Computed values

| Formula | Symmetry | Case | Method | Remark | Result | experimental value |
|---|---|---|---|---|---|---|
| MnRh3Ga2 | P-3m1 | spins parallel | r2SCAN meta-GGA | - | cell volume per atom 13.7 A^3/atom | - |
| VNiGa | P63/mmc | - | PET-OMat-S (machine-learned potential) | - | cell volume per atom 12.8 A^3/atom | - |
| Ba3CaSn2O9 | P-3m1 | -3% biaxial strain in the (10-10) plane | DFT (PBEsol) | - | theoretical band gap 0.00 eV | - |
| CuAl2-type Ta2Ni | I4/mcm | - | EAM (force field) | - | cell volume per atom 15.4 A^3/atom | volume = 15.55 Å³/atom (diffraction) |
| epsilon-dititanium nitride | - | shear strain of +3% between the [110] and [001] directions | HSE06 hybrid DFT | - | theoretical band gap 0.00 eV | - |
| MnGe4Te5 | I4 | - | DFT-LDA | not the ground state | theoretical band gap 0.00 eV | - |
| BaSrIn2Al2Te8 | P422 | - | DFT (PBEsol) | - | theoretical minimum direct energy gap 0.975 eV | - |
| Ni6AlTe2 | I4mm | ε_[001] = +3%, uniaxial | r2SCAN meta-GGA | - | average transverse strain -1.158 % | - |